Task: estimate the PBEsol result for rhombohedral Fe in R-3m, No. 166.
Answer: V/N 10 A^3/atom
In the lab, Fe (Im-3m) shows a volume of 11.64 Å³/atom (10 K, diffraction).